First-principles data

r2SCAN+rVV10 run on FeOCl (space group Pmmn) finished: exfoliation energy per unit area = 15.0 meV Å⁻²
r2SCAN+rVV10 run on MnLi₂OSe (space group P4/mmm) finished: maximal altermagnetic spin-splitting energy = 1.26 eV, mean altermagnetic spin-splitting energy ⟨ΔE⟩ = 0.544 eV, energy by which the lowest altermagnetic ordering is favored over its best non-AM competitor = -0.4 meV per magnetic atom
DFT (PBE) run on GaAuLi₂ (space group F-43m) finished: crystallographic density Dx = 7.68 g/cc, formation energy with respect to competing phases = -82 meV/atom, E_coh = 2.74 eV per atom, DOS(EF) = 0.30 per eV per atom
DFT (LDA) run on Ti5Ga3 (space group I4/mcm), compare: elements finished: V0 (LDA) = 15.19 A^3/atom, LDA-calculated formation enthalpy ΔHf at 0 K = -0.467 eV per atom, maximum atomic moment m_max within the LDA = 0.00 Bohr magnetons; vs experiment: Ti5Ga3 (P63/mcm): volume 16.55 Å³/atom (diffraction)